Simulation summary

r2SCAN predicts that rhombohedral BaSr₂Si₆ (R3̄) has a mean atomic volume of 24.2 Å3/atom. r2SCAN predicts that trigonal ordered Cs₀.₅Na₂.₅Bi (P3m1) has a mean atomic volume of 37.4 Å3/atom. r2SCAN predicts that CdAgScTe3 (P1) has a mean atomic volume of 34.5 Å3/atom. MACE-MPA-0 (machine-learned potential) gives IrRh3P4S4 (R3) a mean atomic volume of 15.7 Å3/atom. vdW-DF2 predicts that 4H-zinc monosulfide (P6₃mc) has a mean atomic volume of 21.6 Å3/atom. In the lab, it shows a volume of 19.81 Å³/atom (4-layer polytype, diffraction). PET-OMat-S (machine-learned potential) gives tetragonal Co₄Ga₃Ge (P4/mmm) (uniaxial strain ε = +0.5% along [110]) a mean atomic volume of 12.1 Å3/atom. r2SCAN gives BaLiP (P63/mmc) a mean atomic volume of 25.7 Å3/atom. PBEsol gives tetragonal MgCu₂O₄ (I4₁/a) a mean atomic volume of 9.6 Å3/atom. r2SCAN gives cubic Tl₃TaS₄ (I4̄3m) a mean atomic volume of 29.1 Å3/atom. Experiment gives it a volume of 28.20 Å³/atom (diffraction). r2SCAN predicts that IrPt2 (P-3m1) has a mean atomic volume of 15.0 Å3/atom. HSE06 predicts that tetragonal SrGeSSe (P4/mmm) has a mean atomic volume of 25.6 Å3/atom. r²SCAN+SOC predicts that rhombohedral Ga₅N₂P₂As (R3m) has a mean atomic volume of 17.0 Å3/atom. PBEsol gives rhombohedral Sn₂Ge₃S₂Se₃ (R3m) (0.5 GPa) a mean atomic volume of 22.3 Å3/atom. N12 predicts that cubic MgV₃N (Pm3̄m) has a mean atomic volume of 12.4 Å3/atom. HSE06 gives AgZnAlTe3 (P1) a mean atomic volume of 30.3 Å3/atom. MACE-MPA-0+D3(BJ) (machine-learned potential) gives hexagonal NaNbS₂ (P6̄m2) a mean atomic volume of 17.7 Å3/atom. Experimentally, NaNbS2 (P63/mmc) has a volume of 17.81 Å³/atom (diffraction). CHGNet 0.3.0 (machine-learned potential) predicts that α-cristobalite silicon(IV) oxide (P4₁2₁2) has a mean atomic volume of 15.5 Å3/atom. Experimentally, SiO2 (P41212) has a volume of 14.27 Å³/atom (diffraction). PET-OMAD-S (machine-learned potential) gives Cd5SSe3Te (R3m) (at 4 GPa) a mean atomic volume of 26.7 Å3/atom. r²SCAN+D4+SOC predicts that tetragonal CsRbMg₂P₂ (P4mm) has a mean atomic volume of 27.8 Å3/atom. HSE06 gives trigonal NbTi₃Sb₂P₂ (P3m1) (uniaxial strain ε = -1.5% along [0001]) a mean atomic volume of 17.7 Å3/atom. LDA predicts that rock-salt stannous selenide (Fm3̄m) has a mean atomic volume of 25.5 Å3/atom. As measured, SnSe (Fm-3m) has a volume of 27.27 Å³/atom (diffraction). r2SCAN gives tetragonal In₂GaSbAs₂ (I4̄m2) a mean atomic volume of 28.6 Å3/atom. HISS+SOC gives tetragonal KCuInGaTe₄ (I4̄) (remark: doubtful: it relaxed to a cell whose proportions differ from the given one's by over 8%) a mean atomic volume of 34.0 Å3/atom. OFR2 predicts that CaNiGe (P4/nmm) has a mean atomic volume of 18.7 Å3/atom.